Ag3B5O9 (P212121): calculated and measured properties

Volume
- calculated, DFT-HSE06: 10.57 Å³/atom
- calculated, DFT-r2SCAN: 10.27 Å³/atom
- experiment: 10.33 Å³/atom (293 K, diffraction)